Computed values

Q: What does DFT-PBE give for SrCaRu2O6 (Amm2)?
A: The atomic volume is 12.0 Å³ per atom.

Q: What does DFT-PBE give for ordered Ga1.5Al0.5O3 (Cm)?
A: The lattice parameter a is 12.31 angstrom, the b is 3.039 angstrom, the lattice constant c is 5.837 angstrom, the mass density is 5.206 g/cc, the average distance from each atom to its closest neighbor is 1.878 angstrom and the conventional unit cell angle β is 104.0 degrees.

Task: estimate the DFT-HSE06 result for Sn6SSe2Te3 (C2/m) (+2% biaxial strain in the (001) plane).
Answer: theoretical VBM–CBM gap 0.00 eV

Task: estimate the DFT-PBEsol result for In3As2Sb (Cm).
Answer: atomic volume 30.3 Å³ per atom

Task: estimate the vdW-DF-cx result for BaTiO3 (Pm-3m) (cell parameters taken from SrTiO3) (remark: without LO-TO splitting).
Answer: highest Γ-point phonon frequency 523 cm^-1
When unstrained BaTiO3 (P4mm) is measured, the highest zone-centre phonon is 515 cm⁻¹ (single crystal, Raman).

Q: What does DFT-PBEsol give for MnVAs2Br2 (Pm) (P = 0.5 GPa)?
A: The atomic volume is 19.9 Å³ per atom.

Task: estimate the MACE-MPA-0+D3(BJ) (machine-learned potential) result for Rb2GeS3 (C2/m) (-1% biaxial strain in the (100) plane).
Answer: E(ε) − E(0) 0.731 meV atom⁻¹ and average in-plane stress (tensile positive) -0.393 GPa

Q: What does DFT-PBE give for MnFe (Pm-3m)?
A: The atomic volume is 11.1 Å³ per atom.

Task: estimate the DFT-PBE result for In5AlP6 (Pm).
Answer: atomic volume 25.4 Å³ per atom

Q: What does r²SCAN+D4 give for BiTe (R-3m)?
A: The DOS within ~0.2 eV of E_F is 0.661 states/eV per atom and the relative energy E_rel (reference: P-3m1 structure) is 153.4 meV atom⁻¹.

Task: estimate the PBE+U result for Sr4CrO6 (C2/c).
Answer: formation energy -2.85 eV/atom

Q: What does PET-OMat-S (machine-learned potential) give for TiTaW2 (Cmm2) (remark: without LO-TO splitting)?
A: The highest Γ-point phonon frequency is 203 cm^-1.